DFT results

According to LAK, the (001) face of B20 RuGe (P2_13, #198) (4.8 Å thin film) has a work function of 4.6 eV.
According to LDA, the (11-20) surface of HfWCN (P3m1) (4.5 Å film) has a work function of 3.8 eV.
According to RPBE, the (10-10) face of InSc2N3 (P-3m1, #164) (5.6 Å thin film) has a work function of 1.9 eV.
At the GGA-PBEsol level, the (010) surface of SnSi2CGe2 (Imm2) (7.7 Å film) shows a work function of 5.0 eV.
At the RPBE level, Bi substituting for Te in a sheet of HfSTe (8.33% Bi) (remark: doubtful) shows a work function of 4.7 eV.
According to r²SCAN, a neutral Te-on-In antisite in a sheet of GeIn2Te4 (28-atom supercell) (remark: doubtful) has a work function of 4.8 eV.
According to GGA-PBE, the (10-10) face of PtSb2 (platinum diantimonide) (P-3m1, #164) (13.8 Å thin film) has a work function of 4.5 eV.
According to GGA-PBEsol, the (11-20) face of PdCo (P-6m2, #187) (4.0 Å thin film) has a work function of 4.8 eV.
According to LDA, the (010) surface of TiNbO4 (Cmmm) (6.7 Å film) has a work function of 4.3 eV.
At the vdW-DF level, a two-dimensional (2D) nanosheet of VSe2 (vanadium diselenide) (P-3m1, #164) (thickness of 2 layers) shows a work function of 5.0 eV. In the lab, VSe2 (P-3m1) shows a work function of 5 eV (film, 1 layer, 300 K, synchrotron photoemission).
According to GGA-PBE, the (110) face of TaScGe4 (F222, #22) (4.5 Å thin film) has a work function of 4.1 eV.
At the r²SCAN level, a (001)-oriented film of NiAl (nickel monoaluminide) (roughly 10 angstroms thick, using the ordered phase's crystallographic axes) shows a work function of 3.9 eV.
According to GGA-PBE, a (100) film of Ca3Hg2 (about 8 Å thick, with Tl for the outermost Hg) has a work function of 3.1 eV.
At the GGA-PBE level, the (001) surface of B19 TiPt (Pmma) (9.6 Å film) shows a work function of 3.5 eV.
At the vdW-DF level, the (100) face of TaTiGe2Si2 (C2, #5) (8.5 Å thin film) shows a work function of 4.2 eV.
According to RPBE, the (010) surface of TaNbWC3 (Imm2) (6.7 Å film) has a work function of 3.6 eV.
At the GGA-PBEsol level, the (11-20) face of ordered BiTe0.5Se0.5 (R-3m, #166) (7.0 Å thin film) shows a work function of 4.4 eV.
At the GGA-PBE level, the (001) surface of RhO2 (P42/mnm) (7.8 Å film) shows a work function of 5.5 eV.
According to PBE+D3(BJ), the (110) face of cubic magnesium silicide (6.7 Å thin film) (remark: doubtful) has a work function of 4.1 eV.
According to GGA-PBE, the (110) face of TiZr2N3 (I4/mmm, #139) (4.5 Å thin film) has a work function of 2.5 eV.
According to r2SCAN+SOC, a two-dimensional (2D) nanosheet of ordered Ta0.75Nb0.25S2 (P-3m1, #164) (thickness of 3 layers) has a work function of 5.3 eV.
According to GGA-PBE, the (100) face of WTaSi4 (C2/m, #12) (12.0 Å thin film) has a work function of 4.4 eV.
At the PBE+D3(BJ) level, a two-dimensional (2D) nanosheet of SnZrS2Se2 (Pm, #6) (thickness of 2 layers) (remark: doubtful) shows a work function of 6.0 eV.
According to GGA-PBE, the (110) face of Al4Ni (I4/m, #87) (4.3 Å thin film) has a work function of 4.4 eV.
At the r2SCAN+rVV10 level, a (010)-oriented film of WGeSi (approximately 8 Å in thickness, {001}-oriented with respect to the parent tetragonal axes) shows a work function of 4.5 eV.
At the GGA-PBEsol level, a (11-20)-oriented film of CuTi (~8 Å thick) shows a work function of 3.3 eV.
At the GGA-PBEsol level, the (11-20) surface of MoP (P-6m2) (8.0 Å film) shows a work function of 4.6 eV.
According to GGA-PBE, the (110) surface of rock-salt YN (Fm-3m) (5.1 Å film) has a work function of 2.8 eV.
At the GGA-PBEsol level, the (010) face of Mo2WTa2 (Fmmm, #69) (4.6 Å thin film) shows a work function of 4.6 eV.
At the LDA level, a (11-20)-oriented film of Sn5Ba (approx. thickness 8 Å, Au instead of the outermost Sn) shows a work function of 4.1 eV.
According to GGA-PBE, the (11-20) face of Pb2CGe (R3m, #160) (6.1 Å thin film) (remark: doubtful: the cells may differ in a second way, such as a distortion that only some of them made, so their differences needn't come from the stated change) has a work function of 3.3 eV.
According to WC, the (001) face of FeB-type zirconium monosilicide (10.6 Å thin film) has a work function of 3.9 eV.